Simulation summary

RbKZrF6 in R3, #146 | r²SCAN | ΔH_f: -3.64 eV/atom
EuTl2 in P63/mmc, #194 | r²SCAN | ΔH_f: -0.44 eV/atom
Cd2AuScTe4 in R-3m, #166 | r²SCAN | ΔH_f: -0.68 eV/atom
Li4Si in P-3m1 | HSE06 | ΔH_f: -0.02 eV/atom
KWN2 in I-42d, #122 | r²SCAN | ΔH_f: -0.54 eV/atom
Cs2LiMn3Cl12 in C2/m, #12 | r2SCAN+U+rVV10 | ΔH_f: -1.54 eV/atom
Be2(BO3)(OH)·H2O in P1 | r2SCAN+rVV10 | ΔH_f: -2.16 eV/atom
GdBi2O4F in P2/m, #10 | r²SCAN | ΔH_f: -2.33 eV/atom
KGdPt3Sn in R3m, #160 | r²SCAN | ΔH_f: -0.68 eV/atom
MgZnTi2O6 in R-3, #148 | r²SCAN | ΔH_f: -2.95 eV/atom
K3MnAs2 in Ibam | r²SCAN | ΔH_f: -0.54 eV/atom
Ag2Se in R-3, #148 | r²SCAN | ΔH_f: -0.12 eV/atom; vs measured: Ag2Se (P212121): formation enthalpy = -42.72 kJ/mol (powder, 298.15 K, EMF of solid-state galvanic cells)
monoclinic Cr3Te4 | PBE | ΔH_f: -0.17 eV/atom
Sc2ICl2 in C2/m, #12 | r2SCAN+rVV10 | ΔH_f: -1.73 eV/atom
Cs2K2OI2 in I4/mmm, #139 | r2SCAN+rVV10 | ΔH_f: -1.56 eV/atom
Ba5Mg2Th2O11 in I4/mmm, #139 | r²SCAN | ΔH_f: -3.23 eV/atom
HfPdGe in P63mc | r²SCAN | ΔH_f: -0.78 eV/atom
PbF3 in P42/mcm, #132 | r2SCAN+rVV10 | ΔH_f: -2.33 eV/atom
SrAuF in P4/nmm, #129 | r²SCAN | ΔH_f: -2.43 eV/atom
Zr2ZnGa6 in Pmmm, #47, nonmagnetic calculation | PBE | ΔH_f: -0.41 eV/atom
K3GdF6 in P-3m1, #164 | r2SCAN+rVV10 | ΔH_f: -3.56 eV/atom
Fe6Co9Cu in P4/mmm, #123 | r²SCAN | ΔH_f: -0.13 eV/atom
GdNbO4 in C2/c, #15 | r²SCAN | ΔH_f: -3.41 eV/atom
Co2NbSi in Fm-3m, #225 | r²SCAN | ΔH_f: -0.36 eV/atom
Sc2Co in I4/mcm, #140 | PBE | ΔH_f: -0.26 eV/atom; vs measured: formation enthalpy = -80.2 kJ/mol (give or take 0.02, by direct synthesis calorimetry)
Zr2Nb3Si4 in P21/c, #14 | PBEsol | ΔH_f: -0.94 eV/atom
Ca3Mn4O8 in R-3m, #166 | r²SCAN | ΔH_f: -2.45 eV/atom
Rb4Cr3Cl10 in P-1, #2 | r2SCAN+U+rVV10 | ΔH_f: -1.79 eV/atom
TbBiF6 in Fm-3m | r²SCAN | ΔH_f: -3.44 eV/atom
Ra2TaMoO6 in Fm-3m, #225 | r²SCAN | ΔH_f: -2.89 eV/atom
Cs2KCl in P4/nmm, #129 | PBE | ΔH_f: -0.93 eV/atom
Li4FeCr3O8 in P-4m2, #115 | r2SCAN+U | ΔH_f: -2.27 eV/atom